Computed values

rhombohedral bismuth ferrite [R3c, rhombohedral] / HSE06 with independent particles / Abbe number on HSE06's bands: 15.3 / electronic permittivity by independent particles on HSE06's bands: 5.73 / absorption coefficient at 193 nm on HSE06's bands: 87.508 per μm
Ruddlesden–Popper Sr3Ti2O7 / HSE06 with independent particles / Abbe number on HSE06's bands: 23.7 / electronic permittivity by independent particles on HSE06's bands: 4.25 / absorption coefficient at 193 nm on HSE06's bands: 69.71 per μm; vs expt.: electronic permittivity = 4.7 (powder, infrared reflectivity fit)
InCr(BO3)2 [R-3, rhombohedral] / HSE06 with independent particles / Abbe number on HSE06's bands: 45.1 / electronic permittivity by independent particles on HSE06's bands: 3.43 / absorption coefficient at 193 nm on HSE06's bands: 17.71 per μm
orthorhombic CrVO4 [Cmcm] / HSE06 with independent particles / Abbe number on HSE06's bands: 22.7 / electronic permittivity by independent particles on HSE06's bands: 4.52 / absorption coefficient at 193 nm on HSE06's bands: 82.21 per μm
Cs2KCrCl6 [Fm-3m] / HSE06 with independent particles / Abbe number on HSE06's bands: 31.5 / electronic permittivity by independent particles on HSE06's bands: 2.83 / absorption coefficient at 193 nm on HSE06's bands: 55.35 per μm
MnSnF6 [R-3, rhombohedral] / HSE06 with independent particles / Abbe number on HSE06's bands: 55.6 / electronic permittivity by independent particles on HSE06's bands: 1.97 / absorption coefficient at 193 nm on HSE06's bands: 5.55 per μm
lithium chromate (Li2CrO4) [Pmn2_1, orthorhombic] / HSE06 with independent particles / Abbe number on HSE06's bands: 19.2 / electronic permittivity by independent particles on HSE06's bands: 3.55 / absorption coefficient at 193 nm on HSE06's bands: 56.75 per μm
Ba2SrTeO6 [R-3, rhombohedral] / HSE06 with independent particles / Abbe number on HSE06's bands: 48.9 / electronic permittivity by independent particles on HSE06's bands: 3.41 / absorption coefficient at 193 nm on HSE06's bands: 9.41 per μm
ZnBe2Te3 [Cc, monoclinic] / HSE06 with independent particles / Abbe number on HSE06's bands: 13.6 / electronic permittivity by independent particles on HSE06's bands: 6.77 / absorption coefficient at 248 nm on HSE06's bands: 79.87 per μm
Cs2CrF5 [P4/mmm] / HSE06 with independent particles / Abbe number on HSE06's bands: 74.0 / electronic permittivity by independent particles on HSE06's bands: 2.16 / absorption coefficient at 193 nm on HSE06's bands: 0.086 per μm
BiGaO3 [Pcca, orthorhombic] / HSE06 with independent particles / Abbe number on HSE06's bands: 24.4 / electronic permittivity by independent particles on HSE06's bands: 4.35 / absorption coefficient at 248 nm on HSE06's bands: 21.32 per μm
LiSr3RuO6 [R-3c] / HSE06 with independent particles / Abbe number on HSE06's bands: 8.9 / electronic permittivity by independent particles on HSE06's bands: 4.31 / absorption coefficient at 193 nm on HSE06's bands: 42.12 per μm
Rb2NaCrCl6 [Fm-3m] / HSE06 with independent particles / Abbe number on HSE06's bands: 28.4 / electronic permittivity by independent particles on HSE06's bands: 2.89 / absorption coefficient at 193 nm on HSE06's bands: 57.49 per μm
Cs3MoF6 [Fm-3m, cubic] / HSE06 with independent particles / Abbe number on HSE06's bands: 73.2 / electronic permittivity by independent particles on HSE06's bands: 2.30 / absorption coefficient at 193 nm on HSE06's bands: 1.789 per μm
Ag2BeSiS4 [I-4, tetragonal] / HSE06 with independent particles / Abbe number on HSE06's bands: 19.6 / electronic permittivity by independent particles on HSE06's bands: 5.47 / absorption coefficient at 248 nm on HSE06's bands: 36.09 per μm
SrGa4O7 [C2/c] / HSE06 with independent particles / Abbe number on HSE06's bands: 43.8 / electronic permittivity by independent particles on HSE06's bands: 2.84 / absorption coefficient at 193 nm on HSE06's bands: 15.59 per μm
Rb2PdF5 [P4/mmm, tetragonal] / HSE06 with independent particles / Abbe number on HSE06's bands: 3.0 / electronic permittivity by independent particles on HSE06's bands: 2.69 / absorption coefficient at 193 nm on HSE06's bands: 34.59 per μm
BaSr5O6 [C2/m, monoclinic] / HSE06 with independent particles / Abbe number on HSE06's bands: 35.9 / electronic permittivity by independent particles on HSE06's bands: 3.31 / absorption coefficient at 193 nm on HSE06's bands: 26.41 per μm
Mn(BF4)F [C2/c] / HSE06 with independent particles / Abbe number on HSE06's bands: 105.8 / electronic permittivity by independent particles on HSE06's bands: 1.87
Tl2FeF5 [P4/mmm, tetragonal] / HSE06 with independent particles / Abbe number on HSE06's bands: 30.7 / electronic permittivity by independent particles on HSE06's bands: 2.86 / absorption coefficient at 193 nm on HSE06's bands: 32.53 per μm
La3AlO6 [Cmc2_1, orthorhombic] / HSE06 with independent particles / Abbe number on HSE06's bands: 46.7 / electronic permittivity by independent particles on HSE06's bands: 3.54
zircon-type ZrSiO4 / HSE06 with independent particles / Abbe number on HSE06's bands: 53.1 / electronic permittivity by independent particles on HSE06's bands: 3.47 / absorption coefficient at 248 nm on HSE06's bands: 0 per μm; vs expt.: electronic permittivity = 3.84 (zircon, at optical frequencies, approximate)
gadolinium oxynitrate (GdO(NO3)) [Aem2, orthorhombic] / HSE06 with independent particles / Abbe number on HSE06's bands: 42.2 / electronic permittivity by independent particles on HSE06's bands: 2.89 / absorption coefficient at 193 nm on HSE06's bands: 17.07 per μm
magnesium chromate (MgCrO4) [Cmcm, orthorhombic] / HSE06 with independent particles / Abbe number on HSE06's bands: 17.4 / electronic permittivity by independent particles on HSE06's bands: 4.19 / absorption coefficient at 193 nm on HSE06's bands: 52.06 per μm
TiSn9O20 [C2/m, monoclinic] / HSE06 with independent particles / Abbe number on HSE06's bands: 31.8 / electronic permittivity by independent particles on HSE06's bands: 3.79 / absorption coefficient at 193 nm on HSE06's bands: 28.48 per μm